Computed values

GaB$_{2}$N$_{2}$P (P3m1) by GW (G₀W₀@PBE) → calculated minimum direct band gap 1.919 eV
SnZnSSe (R3m) by DFT-PBEsol → ΔE$_{f}$ -0.40 eV per atom
ordered Ge$_{2.5}$Si$_{0.5}$N$_{4}$ (I-4) by WC → electron effective mass 0.26 m0
Sb$_{2}$SeTe$_{2}$, sheet, +3.6% biaxial strain in its plane by PET-OMat-S (machine-learned potential) (remark: without LO-TO splitting) → highest Γ-point phonon frequency 158 1/cm
ordered In$_{0.75}$Ga$_{0.25}$As (P-43m), on the lattice of In3GaP4 by MACE-MPA-0 (machine-learned potential) → lowest zone-centre optic mode frequency (negative when imaginary) 39.46 1/cm
HfPtS$_{2}$Te$_{2}$, sheet by r2SCAN+rVV10 → calculated energy gap 0.00 eV
CeLaCo$_{2}$Si$_{2}$ (P4mm), +1% biaxial strain in the (001) plane, other dimensions held by DFT-PBEsol → largest atomic spin magnetic moment 0.466 μ_B, strain-induced change in total energy 2.168 meV/atom, average in-plane stress (σ$_{xx}$ + σ$_{yy}$)/2 (tensile > 0) 1.872 GPa
ordered K$_{0.5}$Li$_{0.5}$TaO$_{3}$ (R32), at 3 GPa by DFT-PBEsol → relative change in volume ΔV/V$_{0}$ -2.141 %
SnGeO4 (P321), at 2 GPa by DFT-r2SCAN → unit-cell parameter a 5.231 Å, c 9.846 Å, mass per unit volume 3.635 g/cm³, nearest-neighbor distance averaged over all atoms 1.809 Å, shortest center-to-vertex distance in the O coordination polyhedron 1.714 Å, maximum first-shell bond length around oxygen 1.937 Å
CuV2S4 (Fd-3m), at 3 GPa by DFT-PBEsol (remark: doubtful: the run may have ended in a false, metastable or unconverged electronic or spin state) → unit-cell parameter a 9.633 Å, mass per unit volume 4.365 g/cm³, nearest-neighbor distance averaged over all atoms 2.225 Å, shortest center-to-vertex distance in the V coordination polyhedron 2.360 Å, maximum first-shell bond length around vanadium 2.360 Å, relative change in volume ΔV/V$_{0}$ -3.203 % [lab value: CuV2S4 (cubic normal spinel, Fd-3m) at ambient pressure: a = 9.82 Å (150 K, synchrotron powder XRD Rietveld); CuV2S4 (spinel, Fd-3m) at ambient pressure: density 4.12 g/cm³ (X-ray density)]
Sc$_{2}$Ge$_{2}$Te$_{5}$ (P-3m1), -3% biaxial strain in the (0001) plane by rVV10 (remark: without LO-TO splitting) → highest Γ-point phonon frequency 244 1/cm
Sc$_{3}$Ga$_{2}$AlN$_{6}$ (Cm), +1.6% biaxial strain in the (100) plane, other dimensions held by AM05 → hole effective mass m$_{h}$* harmonically averaged over directions 0.794 m0
gamma-H$_{2}$CdO$_{2}$, +2% uniaxial strain along [100] by DFT (LDA) → strain-induced change in total energy 0.373 meV/atom, uniaxial stress (tension positive) 0.769 GPa
MgCdTe2 (P3m1) by SevenNet-l3i5 (machine-learned potential) → V/N 35.5 Å3/atom
HfCr$_{2}$Ni$_{9}$ (I4/mmm) by DFT-PBE → V/N 11.7 Å3/atom
Mg$_{3}$In$_{3}$Si$_{2}$ (Pm), -3.6% biaxial strain in the (001) plane by DFT-PBE → V/N 22.1 Å3/atom
PbFCl (F-43m) by DFT (LDA) → V/N 21.9 Å3/atom [lab value: PbFCl (P4/nmm): volume 20.40 Å³/atom (diffraction)]
L12-ordered Fe$_{3}$Pt, +2% biaxial strain in the (001) plane, other dimensions held by DFT-PBE → density of states within about 0.2 eV of the Fermi energy 1.094 states/eV per atom, ⟨v$_{F}$⟩ 2.803 10⁵ m/s, spin polarisation in the vicinity of the Fermi level -72.67 %, largest atomic spin magnetic moment 2.755 μ_B, average in-plane stress (σ$_{xx}$ + σ$_{yy}$)/2 (tensile > 0) 6.633 GPa [lab value: unstrained Fe3Pt (Pm-3m): ordered moment 2.7 μB (for Fe)]
Cs2HgInBr6 (P4/mmm), on the lattice of Cs2AuInBr6 by optB88-vdW → calculated energy gap 0.00 eV
AlB7N8 (Cmm2), -3% uniaxial strain along [001] by PBE+D3(BJ) → unit-cell parameter a 5.241 Å, b 12.91 Å, c 4.344 Å, mass per unit volume 2.426 g/cm³, nearest-neighbor distance averaged over all atoms 1.445 Å, shortest center-to-vertex distance in the N coordination polyhedron 1.376 Å
AgCu$_{2}$Sn (F-43m) by DFT-PBE → ΔE$_{f}$ 0.12 eV per atom
ordered Hg$_{0.25}$Zn$_{0.75}$Se$_{0.5}$Te$_{0.5}$ (Pmm2), +1.5% uniaxial strain along [100], other dimensions held by DFT-PBEsol (remark: doubtful: the gap is so narrow that the bands may be inverted) → electron effective mass 0.04 m0
PbGe$_{7}$ (Pmm2) by DFT-PBEsol → ΔE$_{f}$ 0.09 eV per atom
ordered Ge$_{1.5}$Si$_{1.5}$N$_{4}$ (Pm), +4.5% shear strain between [100] and [010] by PET-MAD-S 1.6 (machine-learned potential) → strain-induced change in total energy 5.900 meV/atom, shear stress σ$_{s}$ 3.770 GPa
cubic perovskite strontium ferrate(IV) (Pm-3m), spins ferromagnetic by revTPSS → density of states within about 0.4 eV of the Fermi energy 0.226 states/eV per atom, spin polarisation in the vicinity of the Fermi level -29.47 %, largest atomic spin magnetic moment 2.859 μ_B [lab value: SrFeO3 (cubic perovskite, Pm-3m): ordered moment 2.96 μB (single crystal, for Fe, 2 K, single-crystal neutron diffraction)]
ordered W$_{0.6}$Mo$_{0.4}$ (C2/m), -2% biaxial strain in the (010) plane by DFT-PBE → V/N 15.7 Å3/atom
B$_{2}$NP (R3m), -0.8% biaxial strain in the (11-20) plane by PET-MAD-S 1.6 (machine-learned potential) → V/N 8.7 Å3/atom
KFeHf2O6 (Amm2) by DFT-r2SCAN (remark: not the ground state) → electron effective mass 5.33 m0
sulfur dioxide (SO$_{2}$) (P4$_{1}$2$_{1}$2) by DFT-PBE (remark: doubtful) → c 7.614 Å
ordered Sc$_{0.5}$In$_{0.5}$N (P3m1), -2% biaxial strain in the (0001) plane by DFT-PBEsol → V/N 14.5 Å3/atom
NaCrGe$_{2}$O$_{6}$ (C2/c) by PBE+U → unit-cell parameter a 10.12 Å, b 8.970 Å, c 5.561 Å, angle β between the conventional lattice vectors a and c 107.7 ° [lab value: a = 9.915, b = 8.844, c = 5.46 Å (298 K, diffraction structure refinement, on the paper's own axes)]
Mo$_{3}$TaCo$_{12}$ (R-3m) by DFT (LDA) (remark: doubtful) → c 24.41 Å